r2SCAN gives Zr2S (space group P63/mmc, No. 194) an intrinsic resistivity at 300 K of 51 micro-ohm cm.
PBEsol gives Ba2ZnAsP (space group Ima2, No. 46) a mean atomic volume of 29 Å3/atom.
PBEsol gives Al2B2P3Sb (space group R3m, No. 160) a C13 of 48.87 GPa, a C33 of 236.2 GPa, a C44 of 48.61 GPa, an isotropic Poisson ratio (VRH) of 0.247, an empirical Vickers hardness estimate of 9.099 GPa and a longitudinal sound speed in the polycrystalline material of 7.228 km s⁻¹.
r2SCAN gives BaSrSc2Se6 (space group Cm, No. 8) a mass per unit volume of 4.410 g/cm³, a mean nearest-neighbour distance of 2.658 Å, a lattice constant a of 14.45 Å, a cell parameter along the b axis of 5.446 Å, a c-axis length of 7.814 Å and an interaxial angle β in the conventional cell of 105.0 °.
revTPSS gives Nb4VGe (space group Amm2) (remark: doubtful: it includes the strain energy of another functional's geometry) a formation energy of -0.2 eV/atom.
PBEsol predicts that V2WO8 (space group Cm, No. 8) has a lowest zone-center optical phonon frequency (negative if imaginary) of 31.88 cm-1, an average high-frequency dielectric constant of 6.116 and a polarization-averaged long-wavelength refractive index of 2.473.
r2SCAN+SOC gives NbPt2 (space group Immm, No. 71) (under biaxial strain of -1.6% in the (001) plane) a mean atomic volume of 16 Å3/atom. As measured, unstrained NbPt2 (Immm) has a volume of 15.60 Å³/atom (diffraction).
HLE17 predicts that Se (space group I4/mmm, No. 139) has an average DOS within approximately ±0.4 eV of the Fermi level of 0.633 states/eV per atom.
PBEsol predicts that NiZnTe (space group F-43m, No. 216) has a formation energy of -0.2 eV/atom.
rVV10 gives Ta2Sn2S7Se (space group P3m1, No. 156) (remark: without LO-TO splitting) a highest-frequency Γ mode without LO–TO splitting of 355 cm-1.
HSE06 gives Nb2Ti3Mn (space group R-3m, No. 166) a theoretical electronic band gap of 0.0 eV.
SevenNet-l3i5+D3(BJ) (machine-learned potential) predicts that RbScZnBr3Cl3 (space group P1, No. 1) has a formation energy of -1.8 eV/atom.
LDA gives Zr6Si2Al (space group P-62m) a formation energy of -0.6 eV/atom.
HSE06 gives LiZr3 (space group Cmcm, No. 63) a theoretical electronic band gap of 0.0 eV.
r2SCAN+D3(BJ) predicts that ZrPtS3Te (space group P3m1, No. 156) has a lattice constant a of 3.719 Å, a c-axis length of 11.46 Å, a mass per unit volume of 6.174 g/cm³ and a mean nearest-neighbour distance of 2.542 Å.
PBEsol predicts that Rb2InBiIBr5 (space group P1, No. 1) (remark: without LO-TO splitting) has a highest-frequency Γ mode without LO–TO splitting of 143 cm-1.
HSE03 predicts that CoCuSn4 (space group P4/mmm, No. 123) has an average DOS within approximately ±0.2 eV of the Fermi level of 0.361 states/eV per atom.
PBEsol gives K2TeBr4I2 (space group I4/m, No. 87) (under biaxial strain of -1.5% in the (001) plane) a static dielectric constant ε0 of 10.
PBEsol predicts that Nb2Ru3Co (space group R-3m, No. 166) (cell parameters taken from Nb2Fe3Co) has a mean nearest-neighbour distance of 2.483 Å and an average distance from the Ru site to its 6 nearest neighbors of 2.355 Å.
HSE06 gives Sn2Pb3Si3 (space group Amm2, No. 38) an average DOS within approximately ±0.4 eV of the Fermi level of 0.118 states/eV per atom.
r2SCAN gives ScZrIn (space group I4mm) a formation energy of -0.4 eV/atom.
r2SCAN gives FeTl3 (space group P42/mnm, No. 136) a mean atomic volume of 25 Å3/atom.
PET-OMAD-S (machine-learned potential) predicts that NbMoSi (space group Fmmm) has a lowest zone-center optical phonon frequency (negative if imaginary) of 132.7 cm-1.
PBEsol predicts that Pt2AgGa (space group P4/mmm, No. 123) has an elastic Debye temperature θD of 262.3 K.
PBEsol+D3(BJ) predicts that CuAuCdSiTe4 (space group I-4, No. 82) has a mean atomic volume of 28 Å3/atom.
SCAN+rVV10 predicts that SrCoO2 (space group P3121, No. 152) has a highest spin magnetic moment among all atomic sites of 2.590 μ_B.
r2SCAN gives NbNiGe (space group F-43m, No. 216) a formation energy of -0.3 eV/atom.
PBEsol predicts that orthorhombic SnS (space group Pnma, No. 62) (uniaxial [001] strain of +2%) (remark: doubtful: it relaxed to a cell whose proportions differ from the given one's by over 8%; without LO-TO splitting) has a highest-frequency Γ mode without LO–TO splitting of 276 cm-1.
HSE06 gives VPd3 (space group Pm-3m) (+2.4% biaxial strain in the (111) plane, other dimensions held) (remark: not the ground state) a lowest zone-center optical phonon frequency (negative if imaginary) of 103.0 cm-1.
r2SCAN+rVV10 predicts that Rb2In2PbSn (space group P4mm, No. 99) (remark: doubtful) has an average DOS within approximately ±0.4 eV of the Fermi level of 0.224 states/eV per atom.
r2SCAN predicts that RbLi2AsBr6 (space group R-3, No. 148) has an average electron effective mass of 1.00 m0.
PBEsol predicts that BeZnSe2 (space group P-4m2, No. 115) (uniaxial [001] strain of +1%) has a mean atomic volume of 20 Å3/atom.